DFT results

| Formula | Symmetry | Case | Functional | Result | experiment |
|---|---|---|---|---|---|
| SrPt3B2 | P6/mmm | - | DFT (r2SCAN) | ΔE_f -0.54 eV/atom | - |
| Y3Ag2Al7 | R-3m | - | isotropic Eliashberg theory in PBEsol | isotropic Eliashberg T_c 0.0 K | - |
| Ba2Ni3 | P-3m1 | - | DFT (r2SCAN) | average volume per atom 27.8 Å3/atom | - |
| Pb2SiO4 | R3 | - | DD-r²SCANH with spin-orbit coupling | DD-r2SCANH minimum direct gap minus fundamental gap 0.00 eV | - |
| YOBr | R-3m | temperature: 300 | Boltzmann equation in r²SCAN+rVV10 | average lattice thermal conductivity at room temperature from the Boltzmann transport equation with r2SCAN 10.85 W/mK; lowest directional κ_L at room temperature (r2SCAN, phonon BTE) 1.50 W/mK; r2SCAN+rVV10 anisotropy ratio (max/min) of the lattice thermal conductivity at room temperature 10.3; mean phonon Γ/ω (r2SCAN+vdW, 300 K) 1.2 %; off-diagonal fraction κ_OD/κ_L at room temperature (BTE, r2SCAN) 1 % | - |
| ErOI | P4/nmm | - | optB86b-vdW | volumetric mass density 7.47 g/cm3 | - |
| 1T-SnSe2 | - | - | r²SCAN+rVV10 | ΔE_f -0.44 eV/atom | formation enthalpy = -120 kJ/mol (298 K, thermochemical tables) |
| K2SrZrF8 | I4/mmm | - | DFT (r2SCAN) | magnetization M 0.00 μB per atom | - |